First-principles data

compound, space group, case, functional, remark, result, measured
MgCd₂Se₃, Imm2, -, "r2SCAN, of the electrons alone, at long wavelengths", -, linear birefringence 0.014; index of refraction 2.355, -
MgZrO₃ (magnesium zirconate), R-3, "temperature: 900, bands: hse06, carriers: holes, doping: 19", phonons at Γ and the response to a field (r2SCAN), -, low-frequency dielectric constant used as input to AMSET 15.2; effective POP energy 81 meV, -
Si2ON2, Cmc21, -, "r2SCAN, at 300 K with vibrations", -, vibrationally corrected r²SCAN volume at 300 K 11.96 Å^3/atom, volume = 11.82 Å³/atom (diffraction)
MgFeGe2O6, C2/c, temperature: 300, r2SCAN+U, -, "four-phonon scattering fraction for heat-carrying modes at 300 K from the Boltzmann transport equation with r2SCAN+U 4.0 %; thermal-conductivity-weighted median phonon mean free path Λ_50 at 300 K (Boltzmann transport, r2SCAN with Hubbard U) 58.4 nm", -
CuGa₂AsTe₂, I-4m2, -, Boltzmann equation in r2SCAN+rVV10, -, "fractional contribution of intermode tunnelling to κ_ph at T = 300 K from the phonon Boltzmann equation in r2SCAN 0.39 %; r2SCAN+rVV10 anisotropy ratio (max/min) of the lattice thermal conductivity at 300 K 1.62; κ_lat along the lowest-conductivity axis (T = 300 K, r2SCAN+rVV10) 9.88 W/m-K; mode-averaged phonon linewidth normalized by frequency at 300 K in r2SCAN with van der Waals corrections 0.7 %; average lattice thermal conductivity at 300 K from the Boltzmann transport equation with r2SCAN 13.97 W/m-K", -
BiGa₂Te₄, P4/nnc, -, r2SCAN+rVV10, -, calculated density 6.19 g/cc; E_compound − E_competing phases -4 meV/atom; energy of cohesion 3.02 eV/atom, -
Fe8Zn, I4/mmm, -, r2SCAN meta-GGA, -, heat of formation 0.01 eV/atom, -
WMoO₄, Cmmm, -, Boltzmann equation in r2SCAN+U, without scattering by spins, "κ_lat anisotropy ratio (max/min) at 300 K from BTE calculations using r2SCAN with a Hubbard U correction 2.58; lattice thermal conductivity along the least conductive direction at 300 K (BTE, r2SCAN+U) 25.72 W/m-K; average lattice thermal conductivity at 300 K (r2SCAN+U) 39.87 W/m-K", -
Sc₂MgSi₂ (310) surface, P4/mbm, -, r2SCAN meta-GGA, -, workfunction 3.84 eV, -
Ba₂Ag₂Se₃, C2/m, -, HSE06 hybrid DFT, -, calculated E_g 1.82 eV, -
ScMo2O6, P21/c, (20-1) surface, r2SCAN meta-GGA, -, surface formation energy 1.41 J m⁻², -
Ti₃SnO₈, P2, -, G₀W₀@r2SCAN (with r2SCAN's spin-orbit coupling added), -, minimum vertical band gap from one-shot GW with spin-orbit coupling 4.37 eV; calculated difference between the direct and fundamental band gaps (G0W0+SOC) 0.20 eV, -
Ruddlesden–Popper Sr₄Ti₃O₁₀, -, temperature: 300, DFT (PBEsol), -, "lattice thermal conductivity along the most conductive direction at 300 K from the Boltzmann transport equation with PBEsol 4.19 W/m-K; orientation-averaged κ_ph at 300 K with all elements monoisotopic, from PBEsol Boltzmann transport 3.38 W/m-K; 4ph share of the total scattering rate of heat-carrying phonons in a PBEsol phonon BTE calculation at 300 K 17.4 %; thermal-conductivity-weighted median phonon mean free path Λ_50 at 300 K (Boltzmann transport, PBEsol) 1.7 nm; phonon thermal conductivity in the a direction at 300 K from the BTE with PBEsol force constants 1.75 W/m-K; κ_ph,b (300 K, PBEsol BTE) 4.19 W/m-K", -
Zr₃ZnN, Cmcm, -, isotropic Eliashberg theory in r2SCAN, -, T_c from the isotropic Eliashberg equations using r2SCAN with any SOC correction applied 1.5 K, -
BaCr2O4, Pmmn, -, r2SCAN meta-GGA, -, heat of formation -2.65 eV/atom, -
MgMn₂Rh₂O₈, Imm2, -, Boltzmann equation in r2SCAN+U, -, "relative contribution of phonon coherences to the lattice thermal conductivity at 300 K (BTE, r2SCAN+U) 0.50 %; mean relative phonon linewidth at 300 K (BTE, r2SCAN+U) 0.49 %", -